First-principles data

We ran DFT-r2SCAN on a nanosheet of ordered ZrS1.5Se0.5 (remark: doubtful) and found that its electron affinity is 5.30 eV.

When the (001) surface of CoPdSi2 in P21 (9.3 Å film) is calculated with DFT-PBE, the surface energy is 1.17 J/m2.

We ran DFT-PBEsol on a (001) surface slab of CoIr (≈9-Å-thick layer, film plane {311} in the underlying cubic frame) and found that its spin polarisation near the Fermi level is -13.32 % and its largest spin moment on one atom is 1.444 μB.

When a nanosheet of m-GaTe (3 ML) is calculated with PBE+D3(BJ), the computed band gap is 1.06 eV. In experiments on GaTe (C2/m), the band gap is 1.67 eV (nanostructure, 4 layers, room-temperature photoluminescence peak).